Formula & Space group & System & Functional & Remark & Result & experiment \\
\hline
Ca$_{2}$AsH & P$\bar{6}$m2 & at 6 GPa & HSE06@PBE & - & theoretical E$_{g}$^dir 2.599 eV & - \\
HfZrO$_{4}$ & P$\bar{4}$m2 & +2% biaxial strain in the (001) plane & SevenNet-0+D3(BJ) (machine-learned potential) & - & ΔE vs. the undeformed cell 14.88 meV/atom; ⟨σ$_{∥}$⟩ (tension positive) 10.50 GPa & - \\
Li$_{13}$Sn$_{5}$ & P$\bar{3}$m1 & - & r2SCAN+SOC & - & average DOS within approximately ±0.4 eV of the Fermi level 0.177 states/eV per atom & - \\
Hf$_{2}$Nb$_{2}$Mo$_{2}$C$_{5}$ & Cm & +0.8% biaxial strain in the (001) plane & DFT (r2SCAN) & - & distance from Nb to its farthest first-shell neighbor 2.315 Å; strain perpendicular to the (001) plane -0.472 % & - \\
Ge2N2O & Cc & +0.5% uniaxial strain along [010] & DFT-PBEsol & - & theoretical E$_{g}$^dir 2.640 eV & - \\
Ti$_{3}$Mo$_{3}$Al$_{2}$C$_{4}$ & P$\bar{3}$m1 & - & PET-MAD-S 1.6 (machine-learned potential) & without LO-TO splitting & ω$_{max}$(Γ) 634 1/cm & - \\
Ba$_{2}$PbHfO$_{6}$ & P4/mmm & - & SevenNet-0+D3(BJ) (machine-learned potential) & - & mean atomic volume 15 Å³/atom & - \\
cubic perovskite CaSnO3 & Pm-3m & - & rigid-ion Morse (force field) & without LO-TO splitting & ω$_{max}$(Γ) 780 1/cm & - \\
HfSnS$_{3}$Se & Cm & +2% biaxial strain in the (001) plane & PBE+D3(BJ) & - & distance from S to its farthest first-shell neighbor 2.655 Å; strain perpendicular to the (001) plane -1.072 % & - \\
TlAlSb2 & P-4m2 & - & DFT-PBEsol & - & Hill-averaged shear modulus G$_{H}$ 19.95 GPa; Hill-averaged Young's modulus 51.94 GPa; second-order elastic constant C$_{11}$ 73.75 GPa; second-order elastic constant C$_{12}$ 24.59 GPa; second-order elastic constant C$_{13}$ 34.14 GPa; second-order elastic constant C$_{33}$ 60.16 GPa & - \\
dhcp Al & P63/mmc & at 6 GPa & optB88-vdW & - & theoretical band gap 0.0 eV & Al (Fm-3m) at ambient pressure: band gap = 0 eV (a metal, no gap) \\
LuNbO$_{4}$ & P2/c & +0.75% biaxial strain in the (001) plane & MACE-MPA-0+D3(BJ) (machine-learned potential) & - & ΔE vs. the undeformed cell 1.138 meV/atom; ⟨σ$_{∥}$⟩ (tension positive) 2.002 GPa & - \\
ZnCdTe$_{2}$ & R3m & - & DFT-PBE & - & theoretical band gap 0.8 eV & - \\
Heusler Co$_{2}$MnGa & Fm$\bar{3}$m & - & DFT-PBE & - & unit-cell parameter a 5.716 Å; calculated density 8.626 g/cm3; ⟨d$_{NN}$⟩ 2.475 Å & a = 5.767 Å \\
rock-salt YN & Fm-3m & - & DFT-PBE & - & VRH Poisson's ratio 0.197; polycrystalline longitudinal sound velocity 7.437 km s⁻¹; transverse wave speed c$_{T}$ in a polycrystalline solid 4.569 km s⁻¹; Debye temperature from elastic constants 612.1 K & - \\
Ca$_{2}$TiSnO$_{6}$ & Fm$\bar{3}$m & - & MACE-MPA-0 (machine-learned potential) & - & min. optical phonon freq. at Γ (imag. as negative) -222.3 1/cm & - \\